Computed values

La₂CoNiSe₆ [R3̄]; HSE06; calculated E_gap 0.00 eV
BiSbOS₂ [P4/nmm]; rVV10; average volume per atom 21.8 Å³ per atom
V₃Pd₆ZnCd₂ [Cmmm]; r2SCAN; net magnetic moment μ 0.42 Bohr magnetons per atom
LiNbO₂ [P6₃/mmc], +1% equibiaxial strain in (101̄0); PET-OMat-S+D3(BJ) (machine-learned potential); average volume per atom 9.7 Å³ per atom; vs experiment: unstrained LiNbO2 (P63/mmc): volume = 9.66 Å³/atom (diffraction)
GaInNAs [Pmn21], -3% biaxial strain in the (001) plane; r2SCAN; DOS within ~0.2 eV of E_F 0.021 states/eV per atom; strain energy E_s 14.79 meV atom⁻¹; mean biaxial stress (tension positive) -4.346 GPa
In₆NP₄As [R3]; GAM (remark: doubtful: the gap is so narrow that the bands may be crossed or inverted); calculated E_gap 0.06 eV
SnGe₆C [P3m1]; MACE-MPA-0 (machine-learned potential); lowest q = 0 optical phonon frequency ν_opt (minus sign if imaginary) 37.77 1/cm
In₂AlGa₃N₆ [P1]; HSE06; electron band mass 0.18 m_e